RbAg3Te2 (C2/m): calculated and measured properties

Volume. Measurements give 28.47 Å³/atom (diffraction). Calculations give 29.04 Å³/atom with r2SCAN, 29.14 Å³/atom with r2SCANh, 27.4 Å³/atom with PBEsol, 28.06 Å³/atom with r2SCAN+rVV10, 26.6 Å³/atom with HSE06+D3, 28.06 Å³/atom with the RPA on the volume (on r2SCAN's orbitals) and 29.75 Å³/atom with PET-OMat-S (machine-learned potential).